Computed values

When orthorhombic hafnium(IV) oxide in Pca21 is calculated with HSE06+BSE, the binding energy of the lowest zero-momentum exciton is 0.582 eV, the E_opt (first bright exciton) is 5.747 eV and the n_BSE(589 nm) is 2.247. In the lab, HfO2 (phase not stated) shows a refractive index of 1.95 (infrared). We ran LDA on Pb5S4Se in R3m and found that its harmonic average of the effective mass of holes over crystal directions is 0.546 m₀. We ran MACE-MPA-0 (machine-learned potential) on tetragonal Ir2Rh3Al5 in P4/mmm and found that its stiffness matrix element C44 is 123.7 GPa, its VRH Poisson's ratio is 0.294, its speed of sound (longitudinal, polycrystalline) is 6.018 km s⁻¹, its S-wave velocity of the polycrystalline material is 3.250 km s⁻¹ and its elastic Debye temperature θD is 453.0 K. We ran r²SCAN on monoclinic ordered BeZn2STe0.5Se1.5 in C2 and found that its static dielectric constant ε0 is 9.3. We ran optB88-vdW on Ge2S2SeTe in P3m1 and found that its density of states N(E) averaged over approximately EF ± 0.2 eV is 0.404 states/eV per atom, its VRH shear modulus G is 13.59 GPa, its E_Hill is 36.41 GPa, its stiffness matrix element C11 is 90.90 GPa, its stiffness matrix element C12 is 54.41 GPa and its stiffness matrix element C13 is 15.24 GPa. When monoclinic Y2C3N6 in C2/m (-4.5% biaxial strain in the (001) plane) is calculated with PET-OMAD-S (machine-learned potential) (remark: without LO-TO splitting), the maximum zone-center phonon frequency (no LO-TO splitting) is 2121 cm-1. When rhombohedral CaMnSi2O6 in R-3 (-2% uniaxial strain along [11-20]) is calculated with r²SCAN, the maximum spin magnetic moment on a single atom is 4.420 Bohr magnetons, the strain energy is 1.820 meV atom⁻¹ and the σ_uniaxial (tensile > 0) is -2.262 GPa. We ran LDA on Rb2PdF2Br2 in Pmm2 (remark: doubtful) and found that its orientationally averaged electronic relative permittivity εr,∞ is 2.942 and its n_avg (long-wavelength limit, mean over directions) is 1.715. When In3GaTe2SeS in Cm is calculated with r2SCAN+D3(BJ) (remark: without LO-TO splitting), the maximum zone-center phonon frequency (no LO-TO splitting) is 287 cm-1. We ran MACE-MPA-0 (machine-learned potential) on rhombohedral Sc3C in R-3m and found that its VRH shear modulus G is 31.71 GPa, its E_Hill is 81.07 GPa, its stiffness matrix element C11 is 155.8 GPa, its stiffness matrix element C12 is 45.02 GPa, its stiffness matrix element C13 is 26.07 GPa and its stiffness matrix element C33 is 78.88 GPa. When rhombohedral HfZrSnS6 in R3 is calculated with r2SCAN+D3(BJ), the a is 6.343 Å, the lattice parameter c is 17.77 Å, the ρ_calc is 4.673 g cm⁻³, the average nearest-neighbour interatomic distance is 2.554 Å, the shortest Sn–X distance (X in the first shell) is 2.568 Å and the distance from Sn to its farthest first-shell neighbor is 2.568 Å. We ran rev-vdW-DF2 on SO2 in Aea2 (remark: without LO-TO splitting) and found that its maximum zone-center phonon frequency (no LO-TO splitting) is 1235 cm-1. In experiments on it, the highest zone-centre phonon is 1322 cm⁻¹ (infrared absorption).